Task: estimate the r2SCAN result for PtNiMg4S8 in C2/m, No. 12 (+0.8% uniaxial strain along [100]).
Answer: cell parameter a 12.78 angstrom, unit-cell parameter b 7.083 angstrom, c-axis lattice parameter 7.294 angstrom, calculated density 3.711 g/cc, average nearest-neighbor distance ⟨dNN⟩ 2.374 angstrom and minimum first-shell distance around S 2.298 angstrom

In the lab, unstrained Mn4N (Pm-3m) shows a density of 6.789 g/cm³ (X-ray density). In the lab, unstrained Mn4N (perovskite, Pm-3m) shows a = 3.857 Å.
Q: What does PBEsol give for tetramanganese nitride in Pm-3m, No. 221 (-0.8% uniaxial strain along [111]) (remark: doubtful)?
A: The cell parameter a is 3.685 angstrom, the calculated density is 7.760 g/cc, the average nearest-neighbor distance ⟨dNN⟩ is 1.993 angstrom, the minimum first-shell distance around Mn is 1.842 angstrom, the distance from manganese to the furthest atom in its first coordination sphere is 2.614 angstrom and the average strain perpendicular to the loading direction is 0.219 %.

In the lab, Ta5B6 (Cmmm) shows a = 3.139, b = 22.602, c = 3.289 Å (diffraction, on the paper's own axes).
Q: What does r2SCAN give for Ta5B6 in Cmmm?
A: The cell parameter a is 3.146 angstrom, the unit-cell parameter b is 22.67 angstrom, the c-axis lattice parameter is 3.291 angstrom, the calculated density is 13.72 g/cc and the average nearest-neighbor distance ⟨dNN⟩ is 2.094 angstrom.

As measured, NiLaSb (P63/mmc) has a = 4.406, c = 8.396 Å (X-ray powder diffraction).
Task: estimate the r2SCAN result for NiLaSb in P6_3/mmc, No. 194.
Answer: cell parameter a 4.399 angstrom, c-axis lattice parameter 8.521 angstrom, calculated density 7.428 g/cc, average nearest-neighbor distance ⟨dNN⟩ 2.798 angstrom, minimum first-shell distance around Sb 2.540 angstrom and distance from antimony to the furthest atom in its first coordination sphere 2.540 angstrom

As measured, unstrained BiK3As6Se12 (P-3) has a = 9.748, c = 7.652 Å (single crystal).
Q: What does r2SCAN give for BiK3As6Se12 in P-3, No. 147 (-1% uniaxial strain along [1-100])?
A: The cell parameter a is 9.774 angstrom, the c-axis lattice parameter is 7.909 angstrom, the calculated density is 4.348 g/cc, the average nearest-neighbor distance ⟨dNN⟩ is 2.555 angstrom, the minimum first-shell distance around K is 3.302 angstrom and the distance from potassium to the furthest atom in its first coordination sphere is 4.183 angstrom.

Experimentally, unstrained CoGe2 (face-centered orthorhombic) has a density of 7.5 g/cm³.
Q: What does r2SCAN give for cobalt digermanide in P4_2/mnm, No. 136 (+3% biaxial strain in the (001) plane)?
A: The cell parameter a is 5.808 angstrom, the c-axis lattice parameter is 3.023 angstrom, the calculated density is 6.651 g/cc, the average nearest-neighbor distance ⟨dNN⟩ is 2.329 angstrom, the minimum first-shell distance around Ge is 2.329 angstrom and the distance from germanium to the furthest atom in its first coordination sphere is 2.333 angstrom.

Q: What does r2SCAN give for Cr10W in C2/m, No. 12?
A: The cell parameter a is 9.051 angstrom, the unit-cell parameter b is 2.871 angstrom, the c-axis lattice parameter is 10.35 angstrom, the calculated density is 9.008 g/cc, the average nearest-neighbor distance ⟨dNN⟩ is 2.453 angstrom and the interaxial angle β in the conventional cell is 105.2 °.

Q: What does r2SCAN give for Co12Mo2WTa in P-6m2, No. 187?
A: The cell parameter a is 5.075 angstrom, the c-axis lattice parameter is 8.187 angstrom, the calculated density is 11.49 g/cc, the average nearest-neighbor distance ⟨dNN⟩ is 2.474 angstrom, the minimum first-shell distance around W is 2.528 angstrom and the distance from tungsten to the furthest atom in its first coordination sphere is 2.538 angstrom.

Task: estimate the r2SCAN+rVV10 result for PtSnTiS6 in P3m1, No. 156 (-1.6% biaxial strain in the (0001) plane).
Answer: cell parameter a 3.490 angstrom, c-axis lattice parameter 17.21 angstrom, calculated density 5.067 g/cc, average nearest-neighbor distance ⟨dNN⟩ 2.448 angstrom, minimum first-shell distance around S 2.377 angstrom and distance from sulfur to the furthest atom in its first coordination sphere 2.527 angstrom

Q: What does r2SCAN give for Zn2Cd4Se5Te in P3m1, No. 156?
A: The cell parameter a is 4.265 angstrom, the c-axis lattice parameter is 21.19 angstrom, the calculated density is 5.487 g/cc and the average nearest-neighbor distance ⟨dNN⟩ is 2.597 angstrom.

Task: estimate the PBEsol result for Cu2YLaSi2 in P-3m1, No. 164.
Answer: cell parameter a 4.143 angstrom, c-axis lattice parameter 7.777 angstrom, calculated density 5.904 g/cc and average nearest-neighbor distance ⟨dNN⟩ 2.618 angstrom

Q: What does rVV10 give for BiSb3P4S4 in P1, No. 1?
A: The cell parameter a is 6.134 angstrom, the unit-cell parameter b is 7.380 angstrom, the c-axis lattice parameter is 8.175 angstrom, the calculated density is 4.207 g/cc and the average nearest-neighbor distance ⟨dNN⟩ is 2.307 angstrom.

Q: What does r2SCAN give for CuPt-ordered In0.5Ga0.5P in R3m, No. 160 (R3m order with 50% unlike pairs)?
A: The cell parameter a is 4.013 angstrom, the c-axis lattice parameter is 78.98 angstrom, the calculated density is 4.459 g/cc and the average nearest-neighbor distance ⟨dNN⟩ is 2.409 angstrom.

Q: What does PBEsol give for RuMn7 in I4/mmm, No. 139?
A: The cell parameter a is 3.564 angstrom, the c-axis lattice parameter is 13.97 angstrom, the calculated density is 9.086 g/cc and the average nearest-neighbor distance ⟨dNN⟩ is 2.454 angstrom.

Q: What does HSE06 give for MgLa2GeO6 in R-3 (-1% biaxial strain in the (0001) plane)?
A: The cell parameter a is 5.459 angstrom, the c-axis lattice parameter is 13.37 angstrom, the calculated density is 6.796 g/cc, the average nearest-neighbor distance ⟨dNN⟩ is 2.004 angstrom, the minimum first-shell distance around La is 2.413 angstrom and the distance from lanthanum to the furthest atom in its first coordination sphere is 2.413 angstrom.

Q: What does r2SCAN+D3(BJ) give for As4SO7 in P-1, No. 2?
A: The cell parameter a is 6.847 angstrom, the unit-cell parameter b is 7.260 angstrom, the c-axis lattice parameter is 8.185 angstrom, the calculated density is 3.795 g/cc, the average nearest-neighbor distance ⟨dNN⟩ is 1.754 angstrom and the minimum first-shell distance around S is 2.018 angstrom.

In the lab, AlNi2Ti (Fm-3m) shows a = 5.85 Å (L2_1 (Heusler)) and a density of 6.38 g/cm³ (DO3).
Task: estimate the r2SCAN result for beta′-AlNi2Ti.
Answer: cell parameter a 5.847 angstrom, calculated density 6.388 g/cc, average nearest-neighbor distance ⟨dNN⟩ 2.532 angstrom, minimum first-shell distance around Al 2.532 angstrom and distance from aluminum to the furthest atom in its first coordination sphere 2.532 angstrom

In experiments on Sn2Ir (Fm-3m), a = 6.34 Å (cF12).
Q: What does r2SCAN give for Sn2Ir in Fm-3m, No. 225?
A: The cell parameter a is 6.366 angstrom, the calculated density is 11.06 g/cc and the average nearest-neighbor distance ⟨dNN⟩ is 2.756 angstrom.

Task: estimate the r2SCAN result for InCaF6 in Fm-3m, No. 225.
Answer: cell parameter a 8.643 angstrom, calculated density 2.767 g/cc and average nearest-neighbor distance ⟨dNN⟩ 2.096 angstrom

Q: What does HSE06 give for Ca4Sb2S in I-42d, No. 122 (+1% biaxial strain in the (001) plane)?
A: The cell parameter a is 9.246 angstrom, the c-axis lattice parameter is 9.479 angstrom, the calculated density is 3.573 g/cc, the average nearest-neighbor distance ⟨dNN⟩ is 3.001 angstrom, the minimum first-shell distance around S is 2.969 angstrom and the distance from sulfur to the furthest atom in its first coordination sphere is 2.969 angstrom.

Task: estimate the PBEsol result for ordered Sn0.75Ge0.25Te in R3m, No. 160.
Answer: cell parameter a 8.783 angstrom, c-axis lattice parameter 10.89 angstrom, calculated density 6.429 g/cc and average nearest-neighbor distance ⟨dNN⟩ 2.958 angstrom

Q: What does HSE06 give for Cu2InAlS2Se2 in P1?
A: The cell parameter a is 5.584 angstrom, the unit-cell parameter b is 5.587 angstrom, the c-axis lattice parameter is 6.790 angstrom, the calculated density is 4.714 g/cc, the average nearest-neighbor distance ⟨dNN⟩ is 2.344 angstrom and the minimum first-shell distance around Al is 2.271 angstrom.

Q: What does HSE06 give for HfSi3C4 in Amm2, No. 38 (Pm order)?
A: The cell parameter a is 3.183 angstrom, the unit-cell parameter b is 6.454 angstrom, the c-axis lattice parameter is 9.072 angstrom, the calculated density is 5.538 g/cc and the average nearest-neighbor distance ⟨dNN⟩ is 1.916 angstrom.

Q: What does HSE06 give for ordered CdS0.75Se0.25 in Pm, No. 6?
A: The cell parameter a is 6.857 angstrom, the unit-cell parameter b is 4.214 angstrom, the c-axis lattice parameter is 7.306 angstrom, the calculated density is 4.914 g/cc, the average nearest-neighbor distance ⟨dNN⟩ is 2.562 angstrom and the interaxial angle β in the conventional cell is 90.03 °.